First-principles data

Q: What does r²SCAN+rVV10 give for Y5GeTe4 [I4/m]?
A: The formation energy per atom is -1.5 eV atom⁻¹.

Task: estimate the r²SCAN+rVV10 result for MgPt [Pm-3m] (no spin).
Answer: formation energy per atom -0.8 eV atom⁻¹
In experiments on MgPt (P213), the formation enthalpy is -157 kJ/mol (give or take 0.022, at 298 K, by solution calorimetry).

Q: What does r²SCAN give for TiIr₃O₈ [#71]?
A: The formation energy per atom is -1.5 eV atom⁻¹.

Task: estimate the r²SCAN+rVV10 result for MgBeTeS [#160].
Answer: formation energy per atom -1.1 eV atom⁻¹

Q: What does r²SCAN+rVV10 give for HfTe [#166]?
A: The formation energy per atom is -0.4 eV atom⁻¹.

Q: What does r²SCAN give for LiBaYMg2Ag2Sb4 [P21/m]?
A: The formation energy per atom is -0.7 eV atom⁻¹.

Q: What does r²SCAN give for TlYS2 [R-3m]?
A: The formation energy per atom is -1.7 eV atom⁻¹.

Q: What does r²SCAN give for Na7LuSeS [R-3m]?
A: The formation energy per atom is -0.8 eV atom⁻¹.

Task: estimate the r²SCAN result for Mo₂O₅Cl₂ [#36].
Answer: formation energy per atom -1.8 eV atom⁻¹

Q: What does r²SCAN give for SrLaTiN₃ [#15]?
A: The formation energy per atom is -1.6 eV atom⁻¹.

Task: estimate the r²SCAN result for Nb₂CN [#194].
Answer: formation energy per atom -0.9 eV atom⁻¹

Q: What does r²SCAN give for CsHgSbTe₃ [#61]?
A: The formation energy per atom is -0.5 eV atom⁻¹.

Task: estimate the r²SCAN result for Dy₂MgTiO₆ [#6].
Answer: formation energy per atom -3.5 eV atom⁻¹

Q: What does r²SCAN give for Co₂InP [#59]?
A: The formation energy per atom is -0.3 eV atom⁻¹.

Task: estimate the r²SCAN+rVV10 result for Ge₃Te₂Cl₆ [#14].
Answer: formation energy per atom -0.8 eV atom⁻¹

Task: estimate the r²SCAN result for HfNbCN [#123].
Answer: formation energy per atom -1.2 eV atom⁻¹